DFT results

formula  space group  case  theory  remark  top optical phonon [cm⁻¹]  experiment
InTlK₂O₄  P2/m  -  DFT-PBEsol  without LO-TO splitting  454  -
Hg3ZnS3Te  R3m  -  DFT (r2SCAN)  without LO-TO splitting  277  -
trigonal barium disilicide  -  -  hybrid DFT (HSE06)  without LO-TO splitting  411  BaSi2 (orthorhombic, Pnma): highest zone-centre phonon = 486 cm⁻¹ (film, Raman microscopy)
Li₄Au  I4/mmm  -  hybrid DFT (HSE06)  without LO-TO splitting  410  -
BiInVF₆  P3  -  MACE-MPA-0 (machine-learned potential)  doubtful: it relaxed to a cell whose proportions differ from the given one's by over 8%; without LO-TO splitting  371  -
Al₂GaIn₂Sb₅  R3m  at 1 GPa  PET-OMat-S (machine-learned potential)  without LO-TO splitting  314  -
AlGa₆N₇  R3m  -  PET-MAD-S 1.6 (machine-learned potential)  without LO-TO splitting  779  -
MoVTi₆C₄  R3m  -  SevenNet-l3i5 (machine-learned potential)  without LO-TO splitting  689  -
HgCu₂SiSeTe₃  Cm  -  PET-OMAD-S (machine-learned potential)  without LO-TO splitting  364  -
AlCu₂BS₄  I4̄  -0.8% biaxial strain in the (001) plane  HISS  without LO-TO splitting  668  -
barium carbide  C2/m  -  r2SCAN+D3(BJ)-ATM  without LO-TO splitting  1905  BaC2 (I4/mmm): highest zone-centre phonon = 1832 cm⁻¹ (powder)
ZnRh₂Si  P4/mmm  -  AM05  without LO-TO splitting  388  -
Ga₃CuAs₂Te₂  P4̄m2  -  SevenNet-l3i5 (machine-learned potential)  without LO-TO splitting  230  -
TlSiS₃  P3̄1m  +0.5% biaxial strain in the (0001) plane  r2SCAN+D3(BJ)  without LO-TO splitting  533  -
ferruccite (sodium tetrafluoroborate)  -  at 1.5 GPa  DFT-PBEsol  without LO-TO splitting  1096  -
VAg₃Te₄  P4̄3m  -1% biaxial strain in the (110) plane  HISS  without LO-TO splitting  279  -
HgCd₃Se₄  R3m  on the lattice of Cd3HgS4  DFT (r2SCAN)  without LO-TO splitting  229  -
BiIn₂Pt₄Ti₄Sb  I4̄  +4.5% uniaxial strain along [110], other dimensions held  DFT (r2SCAN)  without LO-TO splitting  241  -
Rb2AuCl  Cmcm  +2.4% uniaxial strain along [010], other dimensions held  hybrid DFT (HSE06)  without LO-TO splitting  131  -
WZn₃N₄  I4̄2m  -  DFT (r2SCAN)  without LO-TO splitting  888  -
Ca₅B₃O₉F  Cm  -1.5% uniaxial strain along [010]  DFT-PBEsol  without LO-TO splitting  1332  -
hexagonal beryllium nitride  -  -  DFT-PBEsol  without LO-TO splitting  1108  -
tetragonal silver gallium sulfide  -  -  BEEF-vdW  without LO-TO splitting  336  highest zone-centre phonon = 368 cm⁻¹ (a transverse E mode)
In3GaAs3Sb  Pmm2  -  PET-MAD-S 1.6 (machine-learned potential)  without LO-TO splitting  237  -
AlZnCuSe₃  Cm  -  PET-OMat-S+D3(BJ) (machine-learned potential)  without LO-TO splitting  384  -
Lu₂La₄O₉  P3̄m1  -  DFT (r2SCAN)  without LO-TO splitting  566  -
GaAlInB2N5  Cm  -2.4% biaxial strain in the (001) plane, other dimensions held  DFT (r2SCAN)  without LO-TO splitting  1059  -
Sr2Ca2Sb2S  I4/mmm  on the lattice of Sr2Ca2Bi2S  DFT-PBEsol  without LO-TO splitting  398  -
NiLaSiN  P4/nmm  -  SevenNet-l3i5 (machine-learned potential)  without LO-TO splitting  634  -
WHfNa₂O₆  R3̄  -  DFT-PBEsol  without LO-TO splitting  923  -
Cd₄PbSe₅  Imm2  +1.8% shear strain between [100] and [010]  DFT-PBEsol  without LO-TO splitting  187  -
TaBiPbBaO₆  Cm  -  SevenNet-0 (machine-learned potential)  without LO-TO splitting  742  -